Calculated properties

With r2SCAN+rVV10, we obtain for 1T-GeI2 (under biaxial strain of -0.75% in the (0001) plane) a volume per atom of 35.2 Å³ per atom. When unstrained GeI2 (P-6m2) is measured, the volume is 32.94 Å³/atom (diffraction). With GGA-PBEsol, we obtain for rhombohedral RbCd4P2As [R-3m] a volume per atom of 25.2 Å³ per atom.